Computed values

Within PW91, RhCo4 (I4/mmm) is found to have a net magnetic moment of 1.41 μB per atom.
orthorhombic intermetallic CoFe (Cmmm, orthorhombic) (+3% uniaxial strain along [100]) was studied in DFT (PBEsol), where its net magnetic moment equals 2.17 μB per atom. Experiment gives unstrained CoFe (phase not stated) a saturation moment per atom of 2.4 μB (293 K).
Within PBE+U, tetragonal Cu2CrSiO5 (P4/nmm, tetragonal) is found to have a net magnetic moment of 0.22 μB per atom.
NiPt2 (Fm-3m) was studied in DFT (PBE), where its net magnetic moment equals 0.56 μB per atom.
orthorhombic Sn5ZrCr4O15 (tin zirconium chromium oxide) (Cmm2, orthorhombic) was studied in r2SCAN meta-GGA, where its net magnetic moment equals 0.32 μB per atom.
Within DFT (PBE), rhombohedral Fe3BiO8 (iron bismuth oxide) (R-3m, rhombohedral) is found to have a net magnetic moment of 0.42 μB per atom.
LaCrGe3 (P63/mmc) (-1.5% uniaxial strain along [11-20]) was studied in r2SCAN meta-GGA, where its net magnetic moment equals 0.37 μB per atom. Measurements on unstrained LaCrGe3 (hexagonal, P63/mmc) find a saturation moment per atom of 0.25 μB.
tetragonal intermetallic Co3Ag (I4/mmm, tetragonal) (spins alternating (100) planes) was studied in DFT (PBE), where its net magnetic moment equals 0.00 μB per atom.
Within LDA+U, FeTaO2S2 (P2/m) is found to have a net magnetic moment of 0.00 μB per atom.
cubic Rb2MnF6 (rubidium manganese fluoride) (Fm-3m, cubic) was studied in PBE0, where its net magnetic moment equals 0.33 μB per atom.
VWSSe3 (P3m1) (+2% biaxial strain in the (0001) plane) was studied in DFT (PBE), where its net magnetic moment equals 0.15 μB per atom.
Within WC, orthorhombic intermetallic Cu2MnSn (Cmcm, orthorhombic) (-0.75% biaxial strain in the (100) plane) is found to have a net magnetic moment of 0.88 μB per atom. Experiment gives unstrained Cu2MnSn (Fm-3m) a saturation moment per atom of 1.02 μB (printed as average moment per Mn atom).
cubic intermetallic Ti2VPt (Fm-3m, cubic) was studied in LDA (VWN), where its net magnetic moment equals 0.00 μB per atom.
Within DFT (PBE), trigonal CdCu5O6 (cadmium copper oxide) (P3m1, trigonal) (on the lattice of MgCu5O6) (remark: doubtful) is found to have a net magnetic moment of 0.13 μB per atom.
SmLaRh2Ni2 (Imm2) (on the lattice of SmLaRh2Pt2) was studied in DFT (PBEsol), where its net magnetic moment equals 0.91 μB per atom.
Within r2SCAN meta-GGA, tetragonal KLaRu2O6 (potassium lanthanum ruthenium oxide) (I-42m, tetragonal) (+0.75% biaxial strain in the (001) plane) is found to have a net magnetic moment of 0.40 μB per atom.
Within DFT-LDA, orthorhombic Ni2OSBr2 (Pmm2, orthorhombic) is found to have a net magnetic moment of 0.05 μB per atom.
LiFeC2O6 (R32) was studied in PBE+U, where its net magnetic moment equals 0.50 μB per atom.
Within r2SCAN meta-GGA, orthorhombic intermetallic Fe5Co2 (Fmmm, orthorhombic) (+0.8% biaxial strain in the (001) plane) is found to have a net magnetic moment of 2.41 μB per atom.
post-perovskite CaIrO3 (+0.5% biaxial strain in the (001) plane) was studied in DFT (PBE), where its net magnetic moment equals 0.15 μB per atom. As measured, unstrained CaIrO3 (Cmcm) has a saturation moment per atom of 0.008 μB (polycrystal, 5 K, SQUID magnetometry).
Within optB88-vdW, monoclinic NiPS3 (C2/m, monoclinic) (+1.8% shear strain between [010] and [001]) is found to have a net magnetic moment of 0.00 μB per atom.
Within HSE06 hybrid DFT, orthorhombic MnS (manganese sulfide) (Cmc2_1, orthorhombic) is found to have a net magnetic moment of 0.00 μB per atom.
Within DFT (PBEsol), stannite Cu2MnSnSe4 (I-42m) (+1.8% shear strain between [001] and [100]) is found to have a net magnetic moment of 0.59 μB per atom.
cubic V6Fe16Si7 (vanadium iron silicide) (Fm-3m, cubic) was studied in DFT (PBE), where its net magnetic moment equals 0.48 μB per atom.